| crystal | space group | functional | remark | cell volume per atom [Å³/atom] | experiment |
|---|---|---|---|---|---|
| Bi2CdS4 | C2/m | r²SCAN+D4 | - | 25 | - |
| β-CdO3Te | Pnma | AM05 | - | 15 | volume 14.95 Å³/atom (293 K, diffraction) |
| B2Ni3O6 | Pnnm | r²SCAN+D3 | D3 may have made this false | 9 | volume 9.07 Å³/atom (diffraction) |
| AgCs2S4V | Fddd | r²SCAN | - | 32 | volume 30.87 Å³/atom (diffraction) |